[HSE06] tetragonal MgGa2SnN4 in P-42_1c: theoretical band gap = 2.17 eV
[r2SCAN+rVV10] trigonal HgTe2 in P3_221: area-weighted mean surface energy from the Wulff construction = 0.32 J m-2, area fraction of the dominant facet family in the Wulff shape = 43 %, flatness of the Wulff construction = 1, elongation of the equilibrium crystal habit = 1.44, sphericity Ψ of the equilibrium particle shape = 0.90, ΔEf (5 nm particle) = 0.011 eV atom⁻¹
[r2SCAN] Ca9In2O12 in P-1: enthalpy of formation = -2.89 eV atom⁻¹
[r2SCAN] NaNb12C9S6 in P-31m: elastic shear modulus = 58 GPa, Young modulus = 145 GPa
[r2SCAN] tetragonal IrPt8Zn2Al in P4/mmm: ρ = 18.01 g/cm3, decomposition energy (negative if stable) = 39 meV/atom, atomization energy per atom = 5.37 eV atom⁻¹, density of states at the Fermi energy = 0.70 per eV per atom
[HSE06] Ba3In2O6 in R-3c: theoretical band gap = 4.03 eV; vs experimental value: Ba3In2O6 (tetragonal, I4/mmm): band gap 2.8 eV (powder)
[r2SCAN] monoclinic La2HfZrTa2O12 in Pc: ρ = 7.56 g/cm3, atomization energy per atom = 7.49 eV atom⁻¹
[HSE06] cubic BaO in F-43m: theoretical band gap = 3.61 eV; vs experimental value: BaO (rocksalt, Fm-3m): band gap 4.0 eV
[r2SCAN] orthorhombic Y2Ru3Si3 in Pmmn: magnetic moment per atom = 0.00 μB/atom
[r2SCAN] triclinic Pb2Hf4O11 in P-1: average volume per atom = 13.2 Å3/atom
[r2SCAN+U] Mn2Sc3AlO8 in P4332: ρ = 4.06 g/cm3, decomposition energy (negative if stable) = 16 meV/atom
[r2SCAN] trigonal Mg2ZnTe3O12 in P-31m: magnetic moment per atom = 0.00 μB/atom